crystal	space group	system	theory	remark	result	experiment
Y2Ru3Pt	R-3m, rhombohedral	-	SevenNet-0 (machine-learned potential)	-	V/N 18.2 Å³ per atom	-
TaWMo2As4	Amm2	-	optPBE-vdW	doubtful: it includes the strain energy of another functional's geometry	enthalpy of formation -0.14 eV atom⁻¹	-
monoclinic Ga2S3	Cc, monoclinic	-	r2SCAN+D3(BJ)-ATM	without LO-TO splitting	ω_max(Γ) 408 cm^-1	highest zone-centre phonon 407 cm⁻¹ (powder, Raman scattering)
In3AlSb2As2	R3m, rhombohedral	+2.4% (0001) biaxial strain, out-of-plane dimension fixed	HSE	-	D(E) averaged from about 0.2 eV below to about 0.2 eV above E_F 0.026 states/eV per atom; E_strained − E_unstrained 12.74 meV atom⁻¹; direction-averaged in-plane stress σ_ip (positive for tension) 2.667 GPa	-
ordered In0.5Ga0.5Sb	Pmn21, orthorhombic	-	r²SCAN	-	ρ 5.568 g/cc; average nearest-neighbour interatomic distance 2.699 Å; lattice parameter a 4.467 Å; b-axis length 7.773 Å; c-axis length 7.354 Å; mean Sb-site bond distance (CN = 4) 2.750 Å	-
BaZnGa3	I4mm	-	r²SCAN	-	enthalpy of formation -0.45 eV atom⁻¹	-
Ni3InSn2	P6/mmm, hexagonal	-	SevenNet-l3i5 (machine-learned potential)	-	elastic stiffness c44 33.54 GPa; VRH Poisson's ratio 0.356; polycrystalline longitudinal sound velocity 4.339 km/s; S-wave velocity of the polycrystalline material 2.049 km/s; elastic-constant Debye temperature T_D 264.1 K	-
Mg2MoO5	Cmcm, orthorhombic	-	GGA-PBEsol	-	enthalpy of formation -2.37 eV atom⁻¹	-
KBr2Cl	R-3m	-	HSE	-	theoretical energy band gap 3.28 eV	-
Rb2Li2TeSe	Imma, orthorhombic	-	r²SCAN	-	V/N 29.7 Å³ per atom	-
MoN	P63/mmc, hexagonal	-2.4% biaxial strain parallel to (11-20)	GGA-PBEsol	without LO-TO splitting	ω_max(Γ) 662 cm^-1	-
W2AlC	P63/mmc, hexagonal	-0.75% biaxial strain parallel to (10-10)	PET-MAD-S 1.6 (machine-learned potential)	without LO-TO splitting	ω_max(Γ) 616 cm^-1	-
WRe2S5Te	P3m1, trigonal	-	HSE06+D3(BJ)	-	D(E) averaged from about 0.2 eV below to about 0.2 eV above E_F 0.276 states/eV per atom; spin polarisation near the Fermi level 26.99 %; largest local magnetic moment (spin contribution) 0.659 μB	-
SrPdSn2Si	I4mm, tetragonal	-	r2SCAN+rVV10	-	enthalpy of formation -0.58 eV atom⁻¹	-
Sr4SnTe5	I4/mmm	-	MACE-MPA-0 (machine-learned potential)	-	polycrystalline shear modulus in the Voigt-Reuss-Hill approximation 21.05 GPa; isotropic Young's modulus in the Voigt–Reuss–Hill (VRH) scheme 52.93 GPa; elastic stiffness c11 64.11 GPa; elastic stiffness c12 32.34 GPa; elastic stiffness c13 12.07 GPa; elastic stiffness c33 85.98 GPa	-
CaAl2O4	P21/m, monoclinic	-1.6% biaxial strain parallel to (001)	rigid-ion Morse (force field)	without LO-TO splitting	ω_max(Γ) 872 cm^-1	-
Cs4TlCl5	I4	-1.2% uniaxial strain along [100]	DFT-LDA	-	E_strained − E_unstrained 0.457 meV atom⁻¹; uniaxial tensile stress (negative in compression) -0.319 GPa	-
MgGaAl	I4mm, tetragonal	-	GGA-PBEsol	-	enthalpy of formation -0.03 eV atom⁻¹	-
Mg2PdAuAl	C2/c	-	WC	doubtful: it includes the strain energy of another functional's geometry	enthalpy of formation -0.57 eV atom⁻¹	-
AgZnPO4	I-4, tetragonal	+1.6% biaxial strain parallel to (001)	r2SCAN+D3(BJ)	-	lowest optical-branch frequency at the BZ center (negative for an imaginary mode) 76.54 cm^-1; mean high-frequency relative permittivity 2.921; mean long-wavelength refractive index 1.709; n_e − n_o -0.023	-
ZrTiPd2Cu2Al2	P-4m2	-	r²SCAN	-	enthalpy of formation -0.60 eV atom⁻¹	-
Ti3NiRh2	P4/mmm, tetragonal	-	MS2	doubtful: it includes the strain energy of another functional's geometry	enthalpy of formation -0.61 eV atom⁻¹	-
GaAl2PAs2	P3m1	-	HSE	-	theoretical direct band gap 2.321 eV	-
La2NiSb	Amm2, orthorhombic	fixed Sc2NiSb cell	GGA-PBEsol	-	lowest optical-branch frequency at the BZ center (negative for an imaginary mode) 40.44 cm^-1	-